Computed values

At the DFT-PBE level, CoPdNi2Ge4 (space group Pm) shows an energy of formation of -0.26 eV per atom.

At the DFT-PBE level, Pb2SnTiO6 (space group P4mm) (-3% biaxial strain in the (001) plane) shows a volume of 14.8 Å³ per atom.

According to RPBE+D3, defect chalcopyrite CdAl2Te4 (space group I-4) has a mean electron mass of 0.31 electron masses.

At the DFT-PBE level, T′-La2CuO4 shows a volume of 14.8 Å³ per atom. Experimentally, La2CuO4 (Cmce) has a volume of 13.58 Å³/atom (diffraction).

According to DFT-PBE, TiO2 (space group Fd-3m) (-2.4% uniaxial strain along [001], other dimensions held) has an energy relative to the unstrained cell of 5.200 meV/atom and a uniaxial stress, positive in tension of -2.595 GPa.

According to revPBE+D3(BJ), La4CuInO8 (space group C2/m) has a theoretical smallest direct gap of 0.286 eV.

According to DFT-PBEsol, LuYNi4Si4 (space group C2/m) (biaxial ε∥ = +0.75%, (001) plane) has a theoretical band gap of 0.00 eV.

According to GFN1-xTB (tight binding), Si5GeN8 (space group Pm) (-1.5% uniaxial strain along [100]) has a mean electron mass of 0.70 electron masses.

At the optB88-vdW level, a two-dimensional crystal of W2Se3S (remark: doubtful) shows an ionization potential of 5.17 eV.

At the DFT-PBEsol level, YCd3 (space group Fm-3m) (pressure: 1 GPa) shows a density of states within about 0.2 eV of the Fermi level of 0.319 states/eV per atom and a mean Fermi velocity of 8.429 10⁵ m/s.

According to PET-OMAD-S (machine-learned potential), SnSi3O8 (space group P2/m) (+0.75% uniaxial strain along [001]) has a volume of 8.9 Å³ per atom.

According to rSCAN, cubic LaAlO3 (biaxial ε∥ = -2%, (111) plane) has a theoretical band gap of 3.96 eV. Measurements on unstrained LaAlO3 (perovskite, R-3c) find a band gap of 5.6 eV.

At the DFT-PBEsol level, HfSnO4 (space group P4/mmm) (remark: doubtful) shows a static permittivity of 27.3.

At the HSE06@PBE level, W3MoO12 (space group I4mm) (pressure: 6 GPa) shows a theoretical band gap of 2.01 eV.

According to DFT-PBE, Ca3Hf3Al2C2 (space group P-4m2) (-0.5% strain applied along the [110] axis) has a mean transverse strain of 0.097 %.

At the DFT-PBEsol level, bcc Fe (space group Im-3m) (+2% biaxial strain in the (001) plane) shows a theoretical band gap of 0.00 eV. In experiments on unstrained Fe (Im-3m), the band gap is 0 eV (a metal, no gap).

According to MACE-MPA-0 (machine-learned potential), Li8HfO6 (space group R-3) (+1.6% (0001) biaxial strain, out-of-plane dimension fixed) has an energy relative to the unstrained cell of 3.459 meV/atom and a mean in-plane stress, positive in tension of 3.676 GPa.

At the DFT-PBE level, Hf2Zr2C3N (space group R-3m) shows an energy of formation of -1.21 eV per atom.

According to DFT-PBEsol, ScCu2 (space group I4/mmm) (pressure: 5 GPa) (remark: without LO-TO splitting) has a top optical phonon of 283 cm⁻¹.

According to DFT-PBE, Co3Ni2Si10 (space group Immm) has a lattice constant a of 3.794 Å, a lattice constant b of 5.380 Å, a lattice constant c of 19.04 Å, a density of 4.915 g/cm³, a mean distance to the nearest neighbour of 2.303 Å and a shortest distance from Si to its first shell of neighbours of 2.285 Å.

At the DFT-PBEsol level, Li3Ga (space group Fm-3m) shows a density of states within about 0.2 eV of the Fermi level of 0.393 states/eV per atom, a mean Fermi velocity of 8.138 10⁵ m/s, a shear modulus (Hill average) of 17.99 GPa, a Young's modulus (Hill average) of 44.61 GPa, an elastic constant C11 of 38.07 GPa and an elastic constant C12 of 23.88 GPa.

At the DFT-PBEsol level, TiNbSi2 (space group Pmm2) shows a volume of 14.8 Å³ per atom.

According to DFT-r2SCAN, WMoPdSi3 (space group Amm2) has an energy of formation of 0.01 eV per atom.

According to DFT-PBEsol, SnSi4C5 (space group P3m1) has a mean electron mass of 0.33 electron masses.